When TiW2Ge2 (titanium tungsten germanide) (P4/mbm, #127) (same cell size and shape as TiTa2Ge2) is calculated with DFT (PBEsol), the density of states within about 0.2 eV of the Fermi level is 0.732 states/eV per atom. We ran DFT (PBEsol) on SmHfSi (samarium hafnium silicide) (I4/mmm, #139) and found that its volume is 22.7 Å³/atom. We ran OFR2 on Zr2V3Cr intermetallic (R-3m, #166) (remark: doubtful: it includes the strain energy of another functional's geometry) and found that its energy of formation is 0.02 eV/atom. When PoBiBr (P3m1) (+3% uniaxial strain along [11-20]) is calculated with rev-vdW-DF2, the median energy of the optical transitions is 2.758 eV. When MgHg5S6 (magnesium mercury sulfide) (C222, #21) is calculated with r2SCAN meta-GGA, the bulk modulus is 58 GPa. We ran r²SCAN+rVV10 on InGa3P4 (P3m1) (-2% biaxial strain in the (10-10) plane) and found that its lattice constant c is 12.68 Å, its density is 4.475 g/cm³, its mean distance to the nearest neighbour is 2.347 Å, its shortest distance from In to its first shell of neighbours is 2.451 Å, its longest distance from In to its first shell of neighbours is 2.502 Å and its strain normal to the (10-10) plane is 1.265 %. When RhCu4Al5 (C2/m) is calculated with DFT (PBEsol), the volume is 13.8 Å³/atom. When Cs3K2AuBi2 intermetallic (R-3m, #166) is calculated with DFT (PBEsol), the volume is 41.6 Å³/atom. We ran PET-OMat-S (machine-learned potential) on MnPtCo4 intermetallic (Cmmm, #65) and found that its volume is 12.1 Å³/atom. When ZrAgF6 (Fm-3m) is calculated with DFT (PBEsol), the volume is 18.4 Å³/atom. When CaPdAlGe (R3m) is calculated with PET-MAD-S 1.6 (machine-learned potential), the elastic constant C44 is 28.41 GPa, the Poisson's ratio (Hill average) is 0.293, the longitudinal speed of sound in a polycrystal is 4.822 km/s, the transverse speed of sound in a polycrystal is 2.610 km/s and the elastic Debye temperature is 315.5 K. We ran HSE06 hybrid DFT on YZnPb intermetallic (P63/mmc, #194) ((11-20) in-plane biaxial strain of -0.75%) and found that its density of states within about 0.4 eV of the Fermi level is 0.138 states/eV per atom. When Ge6Se5Te (C2/m, #12) (under uniaxial strain of +1% in the [010] direction) is calculated with r2SCAN meta-GGA, the lattice constant a is 17.63 Å, the lattice constant b is 4.022 Å, the lattice constant c is 8.236 Å, the density is 5.588 g/cm³, the mean distance to the nearest neighbour is 2.687 Å and the shortest distance from Ge to its first shell of neighbours is 2.627 Å. When sodium monoxide (Na2O) (Fd-3m, #227) ((111) in-plane biaxial strain of +2%, no out-of-plane cell relaxation) is calculated with r²SCAN+D3(BJ)-ATM, the energy relative to the unstrained cell is 3.479 meV/atom and the mean in-plane stress, positive in tension is 0.664 GPa. When HCl3 (P21/m, #11) is calculated with MVS, the median energy of the optical transitions is 11.47 eV. In experiments on PbFe4As10O22 (P-1), the volume is 15.02 Å³/atom (diffraction). We ran rVV10 on PbFe4As10O22 (P-1) (remark: not the ground state) and found that its volume is 15.1 Å³/atom. We ran DFT (PBEsol) on AcRuCoO6 (actinium ruthenium cobalt oxide) (P312, #149) ((10-10) in-plane biaxial strain of -3%) and found that its volume is 12.5 Å³/atom. We ran DFT (PBEsol) on LiK2F6 (P-62m) and found that its energy of formation is -1.62 eV/atom. We ran r2SCAN meta-GGA on Ga4AlP2As3 (Imm2, #44) and found that its mean electron mass is 0.18 m_e. We ran DFT (PBEsol) on Cd3SnZnSe5 (cadmium tin zinc selenide) (R3m, #160) and found that its volume is 22.2 Å³/atom. We ran r2SCAN meta-GGA on wurtzite-stannite Cu2ZnGeS4 (Pmn21) (-0.8% uniaxial strain along [010]) and found that its volume is 18.5 Å³/atom. When Ta3Nb2VAs3P3 (C2, #5) (under uniaxial strain of +1.5% in the [001] direction) is calculated with PET-OMat-S (machine-learned potential), the energy relative to the unstrained cell is 3.370 meV/atom and the uniaxial stress, positive in tension is 4.109 GPa. We ran r2SCAN meta-GGA on silver gallate (AgGaO2) (Pna21, #33) ((100) in-plane biaxial strain of +1%) (remark: doubtful) and found that its hole mass (harmonic mean over directions) is 5.076 m_e. We ran DFT (PBEsol) on CoRuAg14 intermetallic (Cmmm, #65) and found that its volume is 16.1 Å³/atom. When CdZrN2 (cadmium zirconium nitride) (I41/amd, #141) is calculated with BEEF-vdW, the elastic constant C13 is 116.3 GPa, the elastic constant C33 is 171.6 GPa, the elastic constant C44 is 90.80 GPa, the Poisson's ratio (Hill average) is 0.292, the longitudinal speed of sound in a polycrystal is 6.045 km/s and the transverse speed of sound in a polycrystal is 3.279 km/s. We ran HSE06 hybrid DFT on PbSi7C2 (Imm2, #44) and found that its energy of formation is 0.38 eV/atom. When Ag3Cu2NiIn2 intermetallic (R3m, #160) (at 15 GPa) is calculated with PET-OMAD-S (machine-learned potential), the volume is 14.1 Å³/atom. When Ta2WSiC4 (P3m1) (+1.5% biaxial strain in the (0001) plane) is calculated with PET-MAD-S 1.6 (machine-learned potential), the energy relative to the unstrained cell is 6.236 meV/atom and the mean in-plane stress, positive in tension is 5.076 GPa. When MoPtTi (Cmmm) is calculated with r2SCAN meta-GGA, the calculated band gap is 0.00 eV. Experimentally, ZnSiN2 (Pna21) has a refractive index of 2.18 (film, at 676.4 nm, in the basal plane, TM guided mode, assumed to be n_y). When orthorhombic zinc silicon nitride (shear strain of +3.6% between the [100] and [010] directions) is calculated with HSE06 hybrid DFT, the onset of strong absorption (10 per μm) is 6.194 eV, the reflectance at 589 nm is 12.34 %, the refractive index at 589 nm is 2.083, the extinction coefficient at 589 nm is 0.000, the refractive index at 193 nm is 2.717 and the extinction coefficient at 193 nm is 0.212. We ran DFT (PBEsol) on RhCo3Ni2Al6 intermetallic (I4/mmm, #139) and found that its net moment is 0.07 μB/atom. We ran r2SCAN meta-GGA on ZrCu2Si (P63/mmc) and found that its density is 7.014 g/cm³, its mean distance to the nearest neighbour is 2.497 Å, its lattice constant a is 4.024 Å, its lattice constant c is 8.320 Å and its mean distance from the Si site to its 6 nearest neighbours is 2.433 Å.